- NiInCl₃ [Pm3̄m]: HSE06+D3 calculated lowest direct bandgap 2.14 eV, density 4.21 g/cm3
- Tl₂AgAsSe₄ [I4̄2m]: HSE06 calculated lowest direct bandgap 1.01 eV
- cotunnite-type strontium hydride [Pnma]: HSE06 calculated lowest direct bandgap 4.92 eV, density 3.35 g/cm3, energy relative to competing phases -516 meV per atom [experiment: density = 3.26 g/cm³ (orthorhombic)]
- Cs₆AuSbTe [P2₁2₁2₁]: HSE06 calculated lowest direct bandgap 0.86 eV
- MnVSe2 [Pnnm]: r2SCAN calculated lowest direct bandgap 1.29 eV
- Ag₂BiTeI₃ [Amm2]: r2SCAN+D4 calculated lowest direct bandgap 1.62 eV
- K₃ReO₄ [I4̄2m]: HSE06 calculated lowest direct bandgap 3.51 eV
- TlGdMg₂O₅ [Cmcm]: HSE06 calculated lowest direct bandgap 3.32 eV
- BaZrSe₃ (barium zirconium selenide) [Pnma]: HSE06 calculated lowest direct bandgap 1.35 eV
- PbAu₂S₂ [P4₁2₁2]: r2SCAN calculated lowest direct bandgap 1.90 eV
- PbSbO₂I [Cmcm]: HSE06 calculated lowest direct bandgap 2.81 eV [experiment: PbSbO2I (alloy, I4/mmm): band gap = 2.48 eV (UV/Vis diffuse reflectance)]
- Ba₂Bi₂O₅ [P2₁/m]: PBE calculated lowest direct bandgap 2.29 eV
- Lu₃AlO₆ [R3̄]: PBEsol calculated lowest direct bandgap 4.41 eV
- Ba₃CrTe₄Br [I4/mcm]: PBE calculated lowest direct bandgap 0.49 eV
- SiBPO₆ [P2₁2₁2₁]: r2SCAN calculated lowest direct bandgap 7.42 eV
- Zn₂FeO₃ [Cmc2₁]: HSE06 calculated lowest direct bandgap 0.75 eV, density 5.34 g/cm3
- In₂GaAl₂P₅ [I4̄m2]: HSE06 calculated lowest direct bandgap 2.20 eV
- La(OH)3·H2O [Cm]: r2SCAN+D4 calculated lowest direct bandgap 4.99 eV
- LuPaO4 [R-3m]: HSE06 calculated lowest direct bandgap 4.90 eV
- BaFe₂O₄ (barium monoferrite) [P6₃22]: HSE06 calculated lowest direct bandgap 4.82 eV
- NaMnIO6 [P312]: r2SCAN+U calculated lowest direct bandgap 2.69 eV
- ZnNiCo₃O₈ [R3m]: r2SCAN+U calculated lowest direct bandgap 1.16 eV
- Ba₅Ga₄Se₁₀ [Fmm2]: HSE06 calculated lowest direct bandgap 2.85 eV
- Tm6C2O5 [R-3m]: HSE06 (remark: 4f levels left out) calculated lowest direct bandgap 1.14 eV
- SrY2PdO5 [P4/mbm]: HSE06 calculated lowest direct bandgap 4.23 eV
- Cs₂RuAsH₆ [Imm2]: r2SCAN calculated lowest direct bandgap 1.85 eV
- HgF2 [P-3m1]: HSE06 calculated lowest direct bandgap 2.82 eV
- CsCuO [I4/mmm]: PBE calculated lowest direct bandgap 1.06 eV
- Tl2PtBr4 [P4/mmm]: HSE06 calculated lowest direct bandgap 2.71 eV
- AgHg₂Br₅ [Cm]: HSE06 calculated lowest direct bandgap 2.36 eV
- K₂BaHgSb₂ [Pmc2₁]: HSE06 calculated lowest direct bandgap 0.33 eV
- TaOF₃ (tantalum oxytrifluoride) [P4̄]: HSE06 calculated lowest direct bandgap 6.28 eV